First-principles data

- MnPd₂Ni (Pmm2): LDA magnetic moment per atom 1.0 Bohr magnetons per atom
- fcc nickel: LDA magnetic moment per atom 0.6 Bohr magnetons per atom; vs experimental value: saturation moment per atom = 0.616 μB (near 0 K)
- WVS₂Te₂ (P3m1): r²SCAN+rVV10 magnetic moment per atom 0.2 Bohr magnetons per atom
- Co3Ni3Cd2C2 (P4mm), +1% biaxial strain in the (110) plane: LDA magnetic moment per atom 0.0 Bohr magnetons per atom
- VTiO₃ (Pm-3m), pressurized to 4 GPa: LDA magnetic moment per atom 0.6 Bohr magnetons per atom
- Sr₂Co₂Zn₅F₁₈ (P-1): PBE+U magnetic moment per atom 0.0 Bohr magnetons per atom
- MnPTe₃, 2D form: optB86b-vdW magnetic moment per atom 0.3 Bohr magnetons per atom
- VSnS4, sheet: PBEsol magnetic moment per atom 0.1 Bohr magnetons per atom
- V₃CrO₈ (Immm): r2SCAN magnetic moment per atom 0.4 Bohr magnetons per atom
- CuMnSb (I-4m2), +1% uniaxial strain along [110]: PBEsol magnetic moment per atom 0.0 Bohr magnetons per atom
- IrCu (P4/mmm), on the lattice of AlCu: LDA (remark: doubtful) magnetic moment per atom 0.0 Bohr magnetons per atom
- AlCo (R-3m): PBEsol magnetic moment per atom 0.3 Bohr magnetons per atom
- high-temperature clinopyroxene LiCrSi₂O₆, ferromagnetic (001) planes stacked antiferromagnetically: AM05 magnetic moment per atom 0.0 Bohr magnetons per atom
- V₂NbMoO₈ (Pm): PBEsol magnetic moment per atom 0.3 Bohr magnetons per atom
- V2NiGaN (P4/mmm), on the lattice of Mn2NiGaN: PBEsol magnetic moment per atom 0.0 Bohr magnetons per atom
- MnFeAl2 (P4/mmm), -1.5% uniaxial strain along [100], other dimensions held: optB86b-vdW magnetic moment per atom 0.6 Bohr magnetons per atom; vs experimental value: unstrained MnFeAl2 (alloy, Pm-3m): saturation moment per atom = 0.4725 μB (5 K, vibrating sample magnetometry)